Computed values

At the PBE+D3(BJ) level, chalcopyrite silver aluminum selenide shows a volume of 24.5 Å³ per atom. Measurements on it find a volume of 23.83 Å³/atom (diffraction).
At the PBE+U level, Sr3Ru2CrO9 (Cmcm) shows a net moment of 0.00 μB per atom.
According to PBEsol, Hf3W3Zr2C4 (P3m1) (+3.6% biaxial strain in the (0001) plane) has a volume of 15.2 Å³ per atom.
At the revTPSS level, orthorhombic In$_{3}$AlN$_{2}$Sb$_{2}$ (Cmm2, no. 35) (external pressure of 1 GPa) shows a density of states within about 0.2 eV of the Fermi level of 0.263 states/eV per atom.
According to r2SCAN, orthorhombic molybdenum trioxide (Pna2$_{1}$, no. 33) (strained +2.25% in shear between [001] and [010]) has a calculated band gap of 1.86 eV. In experiments on unstrained MoO3 (α), the band gap is 3.0 eV (approximate, reported values vary from 2.7 to 3.2 eV).
At the AM05 level, cubic CSiO$_{4}$ (F-43m, no. 216) shows a volume of 13.6 Å³ per atom.
According to PET-OMat-S (machine-learned potential), tetragonal HfZr$_{3}$O$_{8}$ (P-4m2, no. 115) (-0.75% equibiaxial strain in (001)) has an energy relative to the unstrained cell of 2.213 meV/atom and a mean in-plane stress, positive in tension of -4.156 GPa.
At the PBEsol level, L12 Pt$_{3}$Fe (Pm-3m, no. 221) (remark: not the ground state) shows a net moment of 1.09 μB per atom. When Pt3Fe (disordered fcc, Fm-3m) is measured, the saturation moment per atom is 1 μB (disordered by cold working, low temperature).
At the BLYP level, rhombohedral CaCo$_{2}$HfO$_{6}$ (R32, no. 155) shows a mean electron mass of 2.88 electron masses.
According to GW (G0W0 from PBE), rhombohedral ScGaZnO$_{4}$ (R3m, no. 160) has a calculated smallest direct gap of 4.245 eV.
At the LDA level, trigonal WMoAl$_{10}$ (P312, no. 149) (external pressure of 12 GPa) shows a density of states within about 0.4 eV of the Fermi level of 0.167 states/eV per atom.
At the r2SCAN level, rhombohedral MgCdHfGeO$_{6}$ (R3, no. 146) shows a mean electron mass of 0.35 electron masses.
According to PBEsol, orthorhombic WMoC$_{2}$ (Pmm2, no. 25) has a density of states within about 0.2 eV of the Fermi level of 0.187 states/eV per atom and a mean Fermi velocity of 5.062 10⁵ m/s.
According to PET-OMat-S (machine-learned potential), Al2AsSb (R3m) (at 2 GPa) has a volume of 25.9 Å³ per atom.
According to PET-OMat-S (machine-learned potential), trigonal In$_{2}$GaAl$_{3}$N$_{6}$ (P3m1, no. 156) has a bulk modulus of 157 GPa.
According to SevenNet-0 (machine-learned potential), orthorhombic Ni$_{3}$Cu$_{3}$Sn$_{2}$ (Pmm2, no. 25) has a volume of 13.5 Å³ per atom.
According to PBEsol, orthorhombic HfZr$_{2}$TiSi$_{4}$ (Pmm2, no. 25) (external pressure of 3 GPa) has a density of states within about 0.2 eV of the Fermi level of 0.413 states/eV per atom.
At the SevenNet-0 (machine-learned potential) level, tetragonal Sr$_{2}$SnHfO$_{6}$ (P4/mmm, no. 123) shows an energy of formation of -2.82 eV per atom.
According to r²SCAN+rVV10, BiSbSeTe2 (Cm) (remark: doubtful: it includes the strain energy of another functional's geometry) has an energy relative to the C2/m order with 56% unlike pairs of 1.869 meV/atom.
At the HSE06@PBE level, monoclinic Sr$_{2}$AlTaS$_{6}$ (C2/m, no. 12) shows a calculated band gap of 1.71 eV.
At the WC level, trigonal HgZnSeTe (P3m1, no. 156) (+3% equibiaxial strain in (11-20)) shows a calculated band gap of 0.00 eV.
At the optB86b-vdW level, orthorhombic phosphorus (Cmce, no. 64) (external pressure of 2 GPa) shows a density of states within about 0.2 eV of the Fermi level of 0.041 states/eV per atom.
At the MACE-MPA-0 (machine-learned potential) level, a nanosheet of vanadium ditelluride shows a lowest optical phonon at the zone centre (negative if imaginary) of 92.39 cm⁻¹.
According to CHGNet 0.3.0 (machine-learned potential), monoclinic Na$_{2}$Be$_{2}$O$_{3}$ (P2$_{1}$/c, no. 14) (strained +2.25% in shear between [001] and [010]) has a lowest optical phonon at the zone centre (negative if imaginary) of 108.6 cm⁻¹.